Calculated properties

[r²SCAN] Hf₄CdC₃ in P6₃/mmc, No. 194: calculated energy band gap = 0.0 eV
[MS1] V2ReAl in P42/mmc: average DOS within approximately ±0.2 eV of the Fermi level = 0.486 states/eV per atom
[PET-OMat-S+D3(BJ) (machine-learned potential)] fcc Ar in Fm-3m, -0.8% biaxial strain in the (111) plane: energy difference ΔE with respect to the unstrained lattice = 0.163 meV atom⁻¹, mean in-plane stress σ∥ (positive = tensile) = -0.075 GPa
[HSE06] Rh₂Pt₄In₇Sn in Pm, No. 6: ΔHf = -0.5 eV atom⁻¹
[HSE06] Mg₂SnCdS₄ in C2/m, No. 12: calculated energy band gap = 1.3 eV
[HSE06] Cs₃Tl₂GaO₆ in C2/m, No. 12, -0.75% biaxial strain in the (010) plane (remark: doubtful): direction-averaged hole mass mh (harmonic mean) = 1.444 m_e
[HSE03+SOC] Cs2NaZnF6 in Fm-3m, -0.5% biaxial strain in the (111) plane (remark: doubtful: the average over energy may be far from the value at the Fermi level itself, and can even change the other way): average DOS within approximately ±0.2 eV of the Fermi level = 0.871 states/eV per atom
[LDA] Pt3ZrO in Pm-3m: GH = 28.61 GPa, Hill-averaged Young's modulus = 82.12 GPa, second-order elastic constant C11 = 367.1 GPa, second-order elastic constant C12 = 133.4 GPa, second-order elastic constant C44 = 4.72 GPa, ν_VRH = 0.435
[BEEF-vdW] Mn₂Au₃ in I4/mmm, No. 139: average DOS within approximately ±0.2 eV of the Fermi level = 0.449 states/eV per atom, spin polarization P close to the Fermi level = -31.65 %, largest local spin magnetic moment μ_spin = 3.939 μB
[revPBE0] In₂Al₄P₃As₃ in P3m1, No. 156: calculated energy band gap = 2.2 eV
[r²SCAN] MgTi₄Ag₂Zn in R3̄m, No. 166: volumetric mass density = 5.965 g/cc, average nearest-neighbor distance = 2.681 Å, lattice parameter along the a axis = 4.610 Å, lattice constant c = 22.54 Å, mean first-shell distance ⟨R⟩ for the Ti site = 2.921 Å
[PET-MAD-S 1.6 (machine-learned potential)] Sc₂Au₂Cd₃ in R3̄m, No. 166, -3.6% biaxial strain in the (0001) plane: energy difference ΔE with respect to the unstrained lattice = 29.54 meV atom⁻¹, mean in-plane stress σ∥ (positive = tensile) = -6.762 GPa
[PBEsol+DMFT] Cr2TaNbC4 in R-3m, R-3m order with 20% unlike pairs: largest lasting magnetic moment of any d shell in the paramagnetic regime = 1.167 μB, maximum short-time (τ = 0) d-shell moment = 2.211 μB, quasiparticle mass renormalisation = 2.242
[HSE06] W2VTe4Se2 in P3m1: calculated energy band gap = 0.0 eV
[r²SCAN] NaBaHgBi in F4̄3m, No. 216, +1.5% biaxial strain in the (111) plane, other dimensions held (remark: doubtful): average electron effective mass = 0.20 m_e
[vdW-DF2] RbTlHg₂Sb₂ in P3̄m1, No. 164: V/N = 40 A^3/atom
[PET-OMAD-S (machine-learned potential)] rhombohedral KNbO₃, +0.75% shear strain between [11-20] and [1-100]: energy difference ΔE with respect to the unstrained lattice = 0.137 meV atom⁻¹, stress in shear = 0.483 GPa
[PBEsol] In₃Ga₅As₈ in R3m, No. 160, R3m order with 12% unlike pairs: calculated energy band gap = 0.0 eV
[r²SCAN+D3(BJ)] C26H16O2 in P21/c: average electron effective mass = 1.36 m_e
[PBE0] AsFCl₂ in Cm, No. 8, at 2 GPa: calculated energy band gap = 4.9 eV
[LDA] C₅H₁₂Cl₂N₄OZn in P1̄, No. 2, at 1.5 GPa: V/N = 9 A^3/atom; vs lab value: C5H12Cl2N4OZn (P-1) at ambient pressure: volume = 11.14 Å³/atom (100 K, diffraction)
[N12-SX] Y₂Au₂In in P4/mbm, No. 127: calculated energy band gap = 0.0 eV
[PBEsol] Ta₂Co₁₂AlGa in I4/mmm, No. 139: net spin moment = 0.7 Bohr magnetons per atom
[EAM (force field)] TaTiCo3Cu in R3m (remark: without LO-TO splitting): maximum zone-center phonon frequency (no LO-TO splitting) = 414 cm⁻¹
[HSE06] Cd3Zn3TeS3Se2 in Cm: calculated direct band gap = 1.728 eV
[SevenNet-l3i5 (machine-learned potential)] Sr₂AlTaO₆ in P4/mmm, No. 123, started as P4/mmm (form 2): relative energy E_rel vs. the P4/mmm (form 1) polymorph = 7.45 meV atom⁻¹
[PET-OMat-S (machine-learned potential)] GdRhGa in C2/m, No. 12: wavenumber of the lowest-lying optical phonon at the Brillouin zone centre (negative if imaginary) = 45.52 cm⁻¹
[TASK] KZnCoH₆ in P312, No. 149: calculated energy band gap = 2.6 eV
[BEEF-vdW] Pb2Hg2SeTe3 in R-3m: average DOS within approximately ±0.2 eV of the Fermi level = 0.237 states/eV per atom
[r²SCAN+D3(BJ)] Ge3S5Te in P3m1: volumetric mass density = 4.479 g/cc, average nearest-neighbor distance = 2.468 Å, lattice parameter along the a axis = 3.427 Å, lattice constant c = 18.44 Å, mean first-shell distance ⟨R⟩ for the Ge site = 2.404 Å
[PBEsol+D3(BJ)] CsNa₂SbSe₄ in I4̄2m, No. 121: direction-averaged hole mass mh (harmonic mean) = 1.676 m_e
[HISS] Mg₃HfTi₂Ag₆ in Cmmm, No. 65: average DOS within approximately ±0.4 eV of the Fermi level = 0.389 states/eV per atom, spin polarization P close to the Fermi level = 5.64 %, largest local spin magnetic moment μ_spin = 1.297 μB